Calculations on FeIr2Ge [Fm-3m] with PBEsol yield a volume per atom of 13.6 Å³/atom. With PET-OMat-S (machine-learned potential), we obtain for D019 Ti3In ((0001) in-plane biaxial strain of -1%) a volume per atom of 18.0 Å³/atom. With r²SCAN+D3(BJ), we obtain for PbH3BCl5NSi [P21/m, #11] a volume per atom of 21.4 Å³/atom. With HSE06+D3(BJ), we obtain for C26H16O2 [P21/c, #14] (remark: doubtful: the cell isn't fully relaxed) a volume per atom of 9.8 Å³/atom. When C26H16O2 (P21/c) is measured, the volume is 10.26 Å³/atom (296 K, diffraction). With PET-MAD-S 1.6+D3(BJ) (machine-learned potential), we obtain for In3VO7 [R3m, #160] ((0001) in-plane biaxial strain of -1%) a volume per atom of 14.5 Å³/atom. Calculations on Mn4BC [P4/mbm, #127] with PBEsol yield a volume per atom of 8.4 Å³/atom. Calculations on Nb2CSe2 [R-3m] (started as C2/m) with r²SCAN+D3(BJ) yield a volume per atom of 17.3 Å³/atom. With r²SCAN+D3(BJ), we obtain for C6N6S3 [P21, #4] a volume per atom of 16.3 Å³/atom. Experiment gives C6N6S3 (Pbca) a volume of 18.88 Å³/atom (diffraction). Calculations on HfZrWSe6 [P312, #149] with rev-vdW-DF2 yield a volume per atom of 23.0 Å³/atom. With r2SCAN, we obtain for CaMgAg4Si2S8 [Amm2, #38] a volume per atom of 22.4 Å³/atom. With HSE06, we obtain for SrPbGe2O6 [Fm-3m, #225] (uniaxially strained by -1.5% along [111]) a volume per atom of 11.0 Å³/atom. With vdW-DF2, we obtain for Se [R-3m] (at 8 GPa) a volume per atom of 24.5 Å³/atom. Experimentally, Se (P21/c) at ambient pressure has a volume of 29.25 Å³/atom (150 K, diffraction). Calculations on WSe3O12 [C2, #5] (uniaxially strained by -1% along [001]) with PET-MAD-S 1.6 (machine-learned potential) yield a volume per atom of 9.6 Å³/atom. Calculations on Hg5Se4Te [R3m, #160] with PET-MAD-S 1.6 (machine-learned potential) yield a volume per atom of 30.9 Å³/atom. Calculations on TiNbAlC [P-6m2, #187] with r2SCAN yield a volume per atom of 14.2 Å³/atom. With r2SCAN, we obtain for TiNb4 [I4/m] a volume per atom of 17.8 Å³/atom. With PBEsol, we obtain for TaW7 [I4/mmm, #139] a volume per atom of 15.9 Å³/atom. With r²SCAN+D3(BJ), we obtain for Sn2Pt3S5Se5 [P3m1, #156] (external pressure of 8 GPa) a volume per atom of 18.8 Å³/atom. With PET-MAD-S 1.6 (machine-learned potential), we obtain for Mg2CdHg4Te7 [R3m] a volume per atom of 35.0 Å³/atom. Calculations on PtS2 [R-3m] (at 2 GPa) with r²SCAN+D3(BJ) yield a volume per atom of 20.8 Å³/atom. Measurements on PtS2 (P-3m1) at ambient pressure find a volume of 18.26 Å³/atom (diffraction). Calculations on ZnBi2O6 [C2] with PBEsol yield a volume per atom of 12.8 Å³/atom. With PET-OMat-S (machine-learned potential), we obtain for CaRuCoO6 [P-31m, #162] a volume per atom of 12.3 Å³/atom. With r2SCAN, we obtain for MgCd3Se2Te2 [P3m1, #156] a volume per atom of 31.6 Å³/atom. With rVV10, we obtain for 3R-TaSe2 [R3m, #160] (external pressure of 8 GPa) a volume per atom of 20.2 Å³/atom. As measured, TaSe2 (P63/mmc) at ambient pressure has a volume of 21.75 Å³/atom (diffraction).